Computed values

When CuSc (Pm-3m) is measured, a = 3.256 Å (diffraction). At the DFT (PBEsol) level, B2 CuSc [Pm-3m] shows a density of 5.478 g/cm³, a mean distance to the nearest neighbour of 2.775 Å, a lattice constant a of 3.204 Å and a mean distance from the Cu site to its 8 nearest neighbours of 2.775 Å.

At the MACE-MPA-0 (machine-learned potential) level, SrCuO2 [P4/mmm] (on the lattice of CaCuO2) shows a shear modulus (Hill average) of 96.20 GPa, a Young's modulus (Hill average) of 247.6 GPa, an elastic constant C11 of 358.3 GPa, an elastic constant C12 of 162.1 GPa, an elastic constant C13 of 115.8 GPa and an elastic constant C33 of 271.0 GPa.